Simulation summary

r2SCAN predicts that TaNbCo<sub>2</sub>Si<sub>2</sub> (P-4m2, tetragonal) has a static k value of 30.
r2SCAN+D3(BJ) gives HfSiS4 (I41/amd) a static k value of 14.
LDA predicts that barium oxide (BaO) (F-43m, cubic) has a static k value of 9. Experimentally, BaO (rocksalt, Fm-3m) has a static permittivity of 34.
r2SCAN+D3(BJ) predicts that AcScWO6 (P312) has a static k value of 23.
PBEsol predicts that mercury(II) hexafluorosilicate (HgSiF<sub>6</sub>) (R-3, rhombohedral) has a static k value of 7.
PBEsol predicts that MgIn<sub>2</sub>Cl<sub>4</sub> (C2/m, monoclinic) has a static k value of 19.
r2SCAN gives sodium tungstate (Na<sub>2</sub>WO<sub>4</sub>) (I-42m, tetragonal) a static k value of 4. Experiment gives Na2WO4 (Fd-3m) a static permittivity of 5.6 (ceramic, microwave frequency).
PBEsol gives Mg3InGaO6 (R3m) a static k value of 9.
PBEsol gives NbCoSi (F-43m, cubic) (+1.5% uniaxial deformation along [111]) (remark: doubtful) a static k value of 34.
PBEsol gives Ba<sub>2</sub>CdO<sub>3</sub> (C2/c, monoclinic) (lattice fixed to that of Ba<sub>2</sub>ZnO<sub>3</sub>) a static k value of 19.
PBEsol gives α-PbO2-type GeO2 (Pbcn) (+3% shear strain between [010] and [100]) a static k value of 14. In the lab, unstrained GeO2 (P42/mnm) shows a static permittivity of 14.5 (single crystal, in the basal plane, infrared reflectance).
r2SCAN gives KAlSbH (R3m) (-2% biaxial strain in the (0001) plane) a static k value of 9.
PBEsol gives ordered Sc<sub>2</sub>Se<sub>2.5</sub>S<sub>0.5</sub> (Pm, monoclinic) (remark: doubtful) a static k value of 20.
PBEsol predicts that BiSbIn2S6 (Pm) has a static k value of 39.
r2SCAN predicts that Ca<sub>2</sub>Ti<sub>3</sub>O<sub>8</sub> (C2/m, monoclinic) (at 15 GPa) has a static k value of 24.
r2SCAN gives BeZnSe2 (Pmc21) a static k value of 8.
N12 gives ordered NaBa$_{0.5}$Sr$_{0.5}$P (No. 115) a static k value of 11.
PBEsol predicts that RbGaH<sub>4</sub> (F-43m, cubic) (lattice fixed to that of CsGaH<sub>4</sub>) has a static k value of 8.
PBEsol predicts that lanthanum niobate (LaNbO<sub>4</sub>) (I4<sub>1</sub>/a, tetragonal) (+3% uniaxial deformation along [001]) has a static k value of 18. In experiments on unstrained LaNbO4 (C2/c), the static permittivity is 20 (ceramic, at microwave frequency).
r2SCAN+D3(BJ) predicts that LiBSe2 (I-42d) (at 4.5 GPa) has a static k value of 8.
r2SCAN gives Na<sub>2</sub>InGaS<sub>4</sub> (I-4, tetragonal) (lattice fixed to that of Na<sub>2</sub>InGaSe<sub>4</sub>) a static k value of 10.
PBEsol predicts that ScSn2TaO6 (Amm2) has a static k value of 39.
LDA gives cubic calcium metasilicate perovskite (+2% uniaxial deformation along [001]) a static k value of 22. Experimentally, unstrained CaSiO3 (wollastonite, P-1) has a static permittivity of 6.6.
PBEsol predicts that LiLa<sub>2</sub>AuO<sub>2</sub>Te<sub>2</sub> (P-4m2, tetragonal) (lattice fixed to that of LiLa<sub>2</sub>AuO<sub>2</sub>Se<sub>2</sub>) (remark: doubtful) has a static k value of 18.